| Crystal | Symmetry | Case | Functional | Remark | Result | experiment |
|---|---|---|---|---|---|---|
| ZrAu₄ | #87 | -1% (001) biaxial strain | HSEsol+SOC | - | N(E) within ~0.2 eV of EF 0.271 states/eV per atom; total energy per atom referenced to zero strain 1.464 meV atom⁻¹; mean biaxial stress (tension positive) -1.284 GPa | - |
| Zr₂Ir₂Zn | #127 | - | r2SCAN meta-GGA | doubtful | mean atomic volume 18.3 Å^3/atom | - |
| YFeB | #129 | - | r2SCAN meta-GGA | doubtful: it relaxed to a cell whose proportions differ from the given one's by over 8% | mean atomic volume 15.9 Å^3/atom | - |
| YbSe | Pm-3m | - | DFT (PBEsol) | - | mass density 9.426 g cm⁻³; mean nearest-neighbor separation 3.067 Å; unit cell dimension a 3.541 Å; mean distance between the ytterbium site and the 8 closest atoms 3.067 Å | - |
| CrPt₄AuP | #123 | - | DFT (PBEsol) | - | lowest zone-centre optic mode frequency (negative when imaginary) 59.95 cm⁻¹ | - |
| PtCu5Al4 | P3m1 | -3.6% biaxial strain in the (0001) plane, other dimensions held | SevenNet-l3i5 (machine-learned potential) | - | total energy per atom referenced to zero strain 42.04 meV atom⁻¹; mean biaxial stress (tension positive) -15.13 GPa | - |
| Y₂CoIn₈ | #123 | - | DFT (PBEsol) | - | N(E) within ~0.4 eV of EF 0.421 states/eV per atom; Voigt–Reuss–Hill shear modulus 36.10 GPa; Young's modulus E in the Hill approximation 92.57 GPa; elastic modulus C11 125.2 GPa; elastic modulus C12 44.33 GPa; elastic modulus C13 44.41 GPa | - |
| Ti₂Nb₂MoNi | #99 | -1.5% (110) biaxial strain | HSE06 hybrid DFT | - | calculated band gap 0.00 eV | - |
| MgZrF6 | P4/mmm | P4/mmm order with 67% unlike pairs | DFT (PBEsol) | - | calculated band gap 4.47 eV | - |
| Ni3Ag6InSb | Cm | -1% uniaxial strain along [010] | DFT (PBEsol) | - | mean atomic volume 15.7 Å^3/atom | - |
| CrNi₃ | #47 | +1% (001) biaxial strain | PET-OMat-S (machine-learned potential) | - | mean atomic volume 11.0 Å^3/atom | - |
| Cu₂GeS₃ (copper germanium sulphide) | #44 | +3% (100) biaxial strain | r2SCAN meta-GGA | - | calculated band gap 0.00 eV | unstrained Cu2GeS3 (Cc): band gap 1.59 eV (exciton photoluminescence) |
| Pb₅S₄Se | #87 | - | DFT-LDA | doubtful: the gap is so narrow that the bands may be inverted | hole effective mass (harmonic mean over directions) 0.095 m_0 | - |
| Li₃VO₄ (trilithium vanadate) | #13 | - | DFT-LDA | - | calculated band gap 2.29 eV | Li3VO4 (Pmn21): optical gap 3.87 eV (single crystal, UV-visible transmission edge) |
| In₄CO₄ | #36 | - | TPSS | doubtful | hole effective mass (harmonic mean over directions) 0.489 m_0 | - |
| Ag7Zr6F31 | R-3 | +0.5% uniaxial strain along [11-20] | r2SCAN+rVV10+SOC | - | electron effective mass m* 0.72 m_0 | - |
| paramontroseite vanadium(IV) oxide | - | - | PBEsol+DMFT | - | largest persistent d-electron local moment in the paramagnet 0.707 Bohr magnetons; largest instantaneous d-shell moment m_inst 1.585 Bohr magnetons; mass enhancement m*/m 2.112 | - |
| HfNi5As | P4/mmm | - | r2SCAN meta-GGA | - | N(E) within ~0.2 eV of EF 0.477 states/eV per atom | - |
| In7Te | Fm-3m | - | PET-OMat-S (machine-learned potential) | - | mean atomic volume 29.0 Å^3/atom | - |
| La₃FeAl₂O₉ | #65 | [010] axis strained by +1.6%, remaining dimensions unchanged | DFT (PBEsol) | - | N(E) within ~0.4 eV of EF 0.210 states/eV per atom; spin polarization ratio near the Fermi energy -77.35 %; maximum spin magnetic moment on a single atom 1.059 Bohr magnetons | - |
| Sc₅In₂N₇ | #12 | C2/m-ordered, unlike-pair fraction 38% | vdW-DF-cx | - | electron effective mass m* 0.46 m_0 | - |
| Pd₄Ag₅ | #71 | -1.5% (100) biaxial strain | HSE06 hybrid DFT | doubtful | total energy per atom referenced to zero strain 4.339 meV atom⁻¹ | - |
| Co₃IrNi₂ | #10 | - | r2SCAN meta-GGA | - | ΔEf 0.02 eV atom⁻¹ | - |
| In4GaScP6 | Pmm2 | - | r2SCAN meta-GGA | - | mass density 4.230 g cm⁻³; mean nearest-neighbor separation 2.492 Å; unit cell dimension a 4.117 Å; b-axis lattice constant 12.43 Å; unit-cell edge length c 5.828 Å; mean distance between the phosphorus site and the 4 closest atoms 2.529 Å | - |
| Ca₂MnO₄ (dicalcium manganate) | #139 | - | HSE06 hybrid DFT | not the ground state | maximum spin magnetic moment on a single atom 2.810 Bohr magnetons | ordered moment 2 μB (tetragonal, for Mn, 4.2 K) |
| Cu₂GaAlO₄ | #164 | -0.8% (0001) biaxial strain | optB88-vdW | - | mean atomic volume 10.6 Å^3/atom | - |
| RbPrSe₂ | #166 | +2.4% equibiaxial strain in (101̄0), other strain components zero | DFT (PBEsol) | - | mean nearest-neighbor separation 3.084 Å; minimum first-shell distance around Rb 3.479 Å; longest Rb bond length in the first coordination shell 3.522 Å | - |
| Li₂CaZrAs₄ | #99 | +0.75% (110) biaxial strain | LAK | - | N(E) within ~0.2 eV of EF 0.316 states/eV per atom; total energy per atom referenced to zero strain 0.704 meV atom⁻¹; mean biaxial stress (tension positive) 0.746 GPa | - |
| Ti₅Ru₃ | #229 | - | vdW-DF | - | net spin moment 0.00 μB per atom | - |
| TaGe₂ (tantalum digermanide) | #129 | - | PET-OMat-S (machine-learned potential) | - | B0 141 GPa | - |
| NiGe₂F₆ | #12 | - | r2SCAN+rVV10 | - | maximum spin magnetic moment on a single atom 1.767 Bohr magnetons | - |
| C₂₀H₁₆Cl₄Cu₄P₄ | #2 | - | rVV10 | without LO-TO splitting | highest optical phonon frequency at Γ 3099 cm⁻¹ | - |